formula & symmetry & system & method & remark & result & experimental value \\
\hline
monoclinic Tb₂FeSi₂ & C2/m & compare: elements & LDA & 4f levels left out & V_LDA 17.92 Å³ per atom; E_form calculated within the LDA -0.754 eV/atom & volume = 19.24 Å³/atom (diffraction) \\
CsAlAs2S5 & P1 & - & r2SCAN & - & density 3.08 g/cc; energy above the lowest-energy combination of other phases 6 meV per atom; cohesive energy Ec 3.54 eV/atom & - \\
monoclinic Zr₄TiC₂N₃ & C2/m & - & r2SCAN & - & mean atomic volume 12 Å³ per atom & - \\
layered perovskite strontium orthotitanate & - & - & r²SCANh & - & mean atomic volume 14 Å³ per atom & volume = 13.58 Å³/atom (diffraction) \\
rhombohedral Li₄FeNb₃O₁₂ & R3 & - & r2SCAN & - & computed energy band gap 1.7 eV & - \\
ThGeO4 & I41/a & - & HSE06 & - & computed smallest valence-to-conduction band separation at the same k-point 6.08 eV; computed band gap with SOC 6.03 eV & - \\
Nb5VC3 & P31m & - & r2SCAN & - & density 7.48 g/cc; cohesive energy Ec 7.17 eV/atom; density of states at the Fermi level 0.303 per eV per atom & - \\
monoclinic CoNi₃Si₄ & P2₁/m & - & r2SCAN & - & elastic shear modulus 90 GPa; Young's modulus 234 GPa & - \\
hexagonal Nd₂Si₃O₉ & P6₃/mcm & - & HSE06 & 4f levels left out & computed energy band gap 6.2 eV & - \\
Ca2MnCr2VO8 & Pc & - & r²SCAN+U & - & computed energy band gap 1.1 eV & - \\
trigonal Li₂YBiTe & P3̄m1 & - & r²SCAN+D4 & - & magnetic moment 0.0 Bohr magnetons per atom & - \\
trigonal Mg₉Hg₈Br₁₈(0001) surface & P3̄1m & - & r2SCAN & - & IP 4.4 eV & - \\
wolframite-type MgWO4 & P2/c & - & r²SCAN+U & - & mean atomic volume 11 Å³ per atom & volume = 10.98 Å³/atom (diffraction) \\
tetragonal Cs₂AuH₂ & P4/mnc & - & r²SCAN+rVV10 & the magnetic order is undecided & magnetic moment 0.1 Bohr magnetons per atom & - \\
rhombohedral MoSi₂N₄ & R3m & - & r²SCAN+rVV10 & - & enthalpy of formation -1.1 eV/atom & - \\
tetragonal Pt₆PbSn & I4/mmm & - & r2SCAN & - & mean atomic volume 19 Å³ per atom & - \\